Calculated properties

| compound | space group | system | experiment | theory | remark | result |
|---|---|---|---|---|---|---|
| Hf₂MoSi₂Ti | P2₁/m, no. 11 | (010) biaxial strain, ε = +2.4% | - | DFT-PBE | - | lattice parameter a 7.101 Å; b 3.472 Å; lattice parameter c 8.442 Å; ρ 8.888 g/cm³; average nearest-neighbour interatomic distance 2.627 Å; minimum first-shell distance around Hf 2.746 Å |
| rock-salt MnO | Fm-3m, no. 225 | - | bulk modulus 149.22 GPa (rock salt, 280 K, isothermal, pulse ultrasonics) | DFT-PBEsol | not the ground state | bulk modulus B_0 116 GPa |
| wurtzite AlN | P6₃mc, no. 186 | ε_[11-20] = -4.5%, uniaxial | AlN (F-43m): highest zone-centre phonon 646 cm⁻¹ (film, infrared spectroscopic ellipsometry) | DFT-PBE | without LO-TO splitting | maximum zone-center phonon frequency (no LO-TO splitting) 722 1/cm |
| Sc2LuAlO6 | R3 | - | - | DFT-r2SCAN | doubtful: it includes the strain energy of another functional's geometry | enthalpy of formation -3.64 eV atom⁻¹ |
| MoN₃Ti₂ | P-3m1, no. 164 | external pressure of 10 GPa | - | DFT-PBEsol | - | V/N 9.2 Å³/atom |
| CdBrI | P-4m2 | on the lattice of HgBrI | - | DFT (LDA) | doubtful: it relaxed to a cell whose proportions differ from the given one's by over 8% | G_H 5.30 GPa; Hill-averaged Young's modulus 14.75 GPa; second-order elastic constant C11 41.51 GPa; second-order elastic constant C12 20.31 GPa; second-order elastic constant C13 24.22 GPa; second-order elastic constant C33 21.26 GPa |
| AlLa₂O₆Sc | P4/mmm, no. 123 | external pressure of 4 GPa | - | DFT-r2SCAN | - | volume strain ε_V -2.021 % |
| VMnNiSn | F-43m | at 16 GPa | - | DFT-PBE | - | lattice parameter a 5.895 Å; ρ 9.186 g/cm³; average nearest-neighbour interatomic distance 2.553 Å; average nearest-neighbor distance at the 8-coordinate Sn site 2.553 Å |
| CHfN₂Zr₂ | P3m1, no. 156 | - | - | DFT-PBEsol | - | electronic DOS in a window of about ±0.2 eV centered on the Fermi energy 0.289 states/eV per atom; intraband plasma frequency ω_p (isotropic average) 7.150 eV; in-plane Drude plasma frequency 7.256 eV; Drude plasma energy ħω_p along the c axis 6.934 eV; orientationally averaged ρλ figure of merit 8.801 10⁻¹⁶ Ω m²; basal-plane ρλ 8.549 10⁻¹⁶ Ω m² |
| O₃SnTi | Amm2, no. 38 | - | - | DFT-PBEsol | - | electron effective mass m* 0.97 m₀ |
| HfSe₂ | P2₁/c, no. 14 | +2% equibiaxial strain in (100), other strain components zero | HfSe2 (P-3m1): band gap 1.13 eV (n-type) | DFT-r2SCAN | - | calculated energy gap 0.87 eV |
| NiAs-type PtBi | P63/mmc | - | band gap 0 eV (B8_1, a metal, no gap) | DFT (LDA) | - | calculated energy gap 0.00 eV |
| NbOS | Cmmm, no. 65 | - | - | vdW-DF-C09 | - | electronic DOS in a window of about ±0.2 eV centered on the Fermi energy 0.529 states/eV per atom |
| ordered Sn₀.₇₅Si₀.₂₅O₂ | R-3, no. 148 | ε_[11-20] = +3%, uniaxial | - | MACE-MPA-0 (machine-learned potential) | - | V/N 10.5 Å³/atom |
| LuInGa2O6 | P-3m1 | -1% biaxial strain in the (0001) plane | - | DFT-PBEsol | doubtful | calculated energy gap 1.98 eV |
| tetragonal NaNbO3 | P4/mbm | -1% biaxial strain in the (110) plane | - | DFT-PBE | - | energy relative to the unstrained structure 3.628 meV per atom; average in-plane normal stress (+ tensile, − compressive) -4.432 GPa |
| BiSb3Te6 | - | sheet | - | DFT-PBEsol | - | m_h* (harmonic average over directions) 0.624 m₀ |
| α-MoSi₂ | I4/mmm, no. 139 | (110) biaxial strain, ε = -2% | - | DFT-PBE | - | electronic DOS in a window of about ±0.2 eV centered on the Fermi energy 0.080 states/eV per atom; energy relative to the unstrained structure 19.41 meV per atom; average in-plane normal stress (+ tensile, − compressive) -11.89 GPa |
| Nb2Cr2CN | P4mm | -1.5% uniaxial strain along [100] | - | DFT-PBEsol | - | V/N 11.0 Å³/atom |
| As₄Cd₄Co₄LaY | Pm, no. 6 | - | - | DFT-r2SCAN | - | electronic DOS in a window of about ±0.4 eV centered on the Fermi energy 0.607 states/eV per atom |
| LiZnPSe4 | I-4 | - | - | PET-MAD-S 1.6 (machine-learned potential) | - | second-order elastic constant C44 22.51 GPa; Poisson's ratio (Hill) 0.266; v_L (polycrystal) 3.498 km/s; transverse sound velocity v_t of the polycrystalline aggregate 1.974 km/s; Debye characteristic temperature from elastic data 223.8 K |
| ordered SnS₀.₅Se₀.₅ | P4/mmm, no. 123 | - | - | DFT-r2SCAN | - | V/N 25.9 Å³/atom |
| ordered In₀.₅Ga₀.₅AlO₃ | R3, no. 146 | ε_[11-20] = -3%, uniaxial | - | DFT-PBE | - | m_h* (harmonic average over directions) 2.598 m₀; energy relative to the unstrained structure 8.429 meV per atom; uniaxial stress (tension positive) -8.694 GPa |
| ordered Sn₀.₅Ge₀.₅Sb₄S₇ | P2/m, no. 10 | - | - | rev-vdW-DF2 | - | ρ 4.675 g/cm³; average nearest-neighbour interatomic distance 2.707 Å; lattice parameter a 6.806 Å; b 3.916 Å; lattice parameter c 21.52 Å; angle β between the conventional lattice vectors a and c 90.20 deg |